First-principles data

| formula | space group | case | functional | remark | result | experiment |
|---|---|---|---|---|---|---|
| CaVNiSb2 | F222 | - | r2SCAN | - | atomic volume 22.0 Å^3/atom | - |
| LuCu₄In | F4̄3m, No. 216 | +3.6% biaxial (001) strain at constant perpendicular cell length | PET-MAD-S 1.6 (machine-learned potential) | - | frequency of the lowest Γ-point optical mode (negative values denote imaginary frequencies) 105.2 cm-1 | - |
| ZnGeN₂ | P6₃/mmc, No. 194 | - | PBEsol | - | atomic volume 13.0 Å^3/atom | ZnGeN2 (Pna21): volume 11.40 Å³/atom (diffraction) |
| TiMoSSe₃ | P3m1, No. 156 | - | vdW-DF-cx | doubtful: it includes the strain energy of another functional's geometry | formation enthalpy -0.94 eV atom⁻¹ | - |
| Se | P3121 | +2.25% shear strain between [11-20] and [0001] | HSE06+D3(BJ) | - | computed smallest direct gap 1.182 eV | unstrained Se (P3221): smallest direct gap 1.95 eV (at an unstated temperature) |
| Ba₂TeCl₂ | P3̄m1, No. 164 | - | LDA | - | frequency of the lowest Γ-point optical mode (negative values denote imaginary frequencies) 69.13 cm-1 | - |
| Sr₄Se₃Te | I4/mmm, No. 139 | at the lattice parameters of Ba₄Se₃Te | r2SCAN | - | mean NN distance 3.326 Å; ⟨dNN⟩ (Sr site, 6-fold coordination) 3.381 Å | - |
| Sr4Pt | P2/m | on the lattice of Ba4Pt | HSE06 | without LO-TO splitting | highest Γ-point phonon frequency 112 cm-1 | - |
| TlGaCl₃F₃ | P1, No. 1 | - | r²SCAN+D3(BJ)-ATM | doubtful: it includes the strain energy of another functional's geometry | formation energy referenced to the R3̄ phases of TlGaF₆ and TlGaCl₆ 35.17 meV/atom | - |
| Ga₃Al₃P₂Sb₄ | P3m1, No. 156 | at the lattice parameters of Ga₃Al₃P₂As₄ | LDA | - | density of states N(E) averaged over approximately EF ± 0.4 eV 0.075 states/eV per atom | - |
| Sc₆Cr₂InS₃ | C2/m, No. 12 | - | PBEsol | not the ground state | compression modulus 72 GPa | - |
| ZrSn₂S₅Se | P3m1, No. 156 | - | rVV10 | - | frequency of the lowest Γ-point optical mode (negative values denote imaginary frequencies) 21.63 cm-1 | - |
| Cs₂ZrCl₄Br₂ | C2/m, No. 12 | - | PET-OMAD-S (machine-learned potential) | - | frequency of the lowest Γ-point optical mode (negative values denote imaginary frequencies) 34.30 cm-1 | - |
| CdZn₅S₄Se₂ | P3m1, No. 156 | - | r²SCAN+D3(BJ) | doubtful: it includes the strain energy of another functional's geometry | formation enthalpy -0.91 eV atom⁻¹ | - |
| SeOF₂ | P1, No. 1 | 3 GPa | optB88-vdW | - | computed VBM–CBM gap 3.56 eV | - |
| PdP₂ | C2/c, No. 15 | - | PBEsol+DMFT | - | highest long-lived on-site d-electron moment in the paramagnetic (PM) phase 0.000 μ_B; maximum instantaneous local moment of a d shell 0.772 μ_B | - |